DFT results

formula  space group  experiment  functional  cell volume per atom [A^3/atom]
CsCl-type AgLi  -  volume 15.90 Å³/atom (diffraction)  PET-OMat-S (machine-learned potential)  16.1
TiSiO4  P2, monoclinic  -  rigid-ion Morse (force field)  15.5